First-principles data

According to PBEsol+DMFT, a (110)-oriented surface of CoPt$_8$ in I4/mmm (11.7 Å film) has a computed band-gap energy of 0.00 eV.
Experiment gives AgAlTe2 (chalcopyrite, I-42d) a band gap of 2.2 eV. At the rSCAN level, AgAlTe$_2$ in P$\bar{4}$m2 shows a computed band-gap energy of 1.04 eV.
At the HSE level, a (001)-oriented surface of SrMgSn in Pnma (8.7 Å film) shows a computed band-gap energy of 0.50 eV.
At the HSE12 level, a (10$\bar{1}$0)-oriented surface of NbTi$_2$C$_3$ in P$\bar{3}$m1 (5.3 Å film) shows a computed band-gap energy of 0.00 eV.
At the HSE12s+SOC level, a (100)-oriented surface of TiRh$_2$Si in I4/mmm (3.9 Å film) shows a computed band-gap energy of 0.00 eV.
According to HSE, In$_2$ZrCl$_6$ in C2/m has a computed band-gap energy of 3.30 eV.
According to HSE, Sr2CaIn4O9 in R32 has a computed band-gap energy of 3.08 eV.
According to HSE, a (11$\bar{2}$0)-oriented surface of Ti$_2$WMoC$_4$ in R3m (6.1 Å film) has a computed band-gap energy of 0.00 eV.
At the HSE level, a (311)-oriented surface of L12 Fe$_3$Ga (5.4 Å film) shows a computed band-gap energy of 0.00 eV.
According to HSE, a (110)-oriented surface of ZrIrCoZn in F$\bar{4}$3m (10.8 Å film) has a computed band-gap energy of 0.00 eV.
According to HSE, La$_4$NiPd$_3$Zn$_2$ in Cm has a computed band-gap energy of 0.00 eV.
At the HSE level, a (001)-oriented surface of Ca$_2$RhN$_2$ in I4/mmm (18.4 Å film) shows a computed band-gap energy of 0.00 eV.
At the HSE06+D3(BJ) level, a two-dimensional crystal of TiSn$_4$S$_8$Se$_2$ in C2/m (1 layer) shows a computed band-gap energy of 1.10 eV.
According to optPBE-vdW, the (110) surface of ScTiCo2 in Fm-3m (4.3 Å film) has a computed band-gap energy of 0.00 eV.
At the GGA-PBEsol level, a (110)-oriented surface of V$_2$CrCo in P4/mmm (6.1 Å film) shows a computed band-gap energy of 0.00 eV.
According to HSEsol, the (001) surface of SnHgS2 in P-1 (9.2 Å film) has a computed band-gap energy of 0.60 eV.
At the HSE level, a (110)-oriented surface of SrMg$_2$Y in P4/mmm (13.9 Å film) shows a computed band-gap energy of 0.00 eV.
According to HSE12s, a (10$\bar{1}$0)-oriented surface of Sc$_3$PtZn$_3$Si$_2$ in P$\bar{6}$2m (16.9 Å film) has a computed band-gap energy of 0.00 eV.
According to r²SCAN, a (11$\bar{2}$0)-oriented surface of HfPo in P6$_3$/mmc (3.7 Å film) has a computed band-gap energy of 0.00 eV.
In the lab, Ba2N (R-3m) shows a band gap of 0 eV (metallic, no gap). At the HSE level, Ba$_2$N in R$\bar{3}$m shows a computed band-gap energy of 0.00 eV.
According to r²SCAN, Ra$_2$AsI in R$\bar{3}$m has a computed band-gap energy of 1.57 eV.
At the r²SCAN level, the (110) surface of Ta8Rh in I4/mmm (13.6 Å film) shows a computed band-gap energy of 0.00 eV.
According to HSE, a thin (001)-oriented layer of AgBS$_2$ (about 9 Å thick (on the ordered crystal's own axes)) has a computed band-gap energy of 2.77 eV.
According to M05, ordered Mg$_{0.5}$Zn$_{0.5}$Te in Fdd2 has a computed band-gap energy of 3.76 eV.
According to HSE, a (101)-oriented surface of Sc$_5$AuAl$_4$ in P4/mmm (9.9 Å film) has a computed band-gap energy of 0.00 eV.
At the WC level, the (010) surface of Sn2Te5 in C2/m (6.4 Å film) shows a computed band-gap energy of 0.00 eV.
At the r2SCANh level, Pb2AcNaSe2S2 in No. 44 shows a computed band-gap energy of 1.80 eV.
At the GGA-PBEsol level, MgAg2In in Fm-3m shows a computed band-gap energy of 0.00 eV.
At the DFT-LDA level, Ca$_3$Ir$_2$Zn$_3$ in Cmcm shows a computed band-gap energy of 0.00 eV.
According to HSE, MgRuNiGa in F$\bar{4}$3m has a computed band-gap energy of 0.00 eV.
According to HSE, a thin (010)-oriented layer of Mn$_2$Rh$_3$Ge (about 13 Å thick (on the ordered crystal's own axes), with Cr for the outermost Mn) has a computed band-gap energy of 0.00 eV.
At the QSGW level, K$_2$PbSnGeSe$_4$ in Cm shows a computed band-gap energy of 1.70 eV.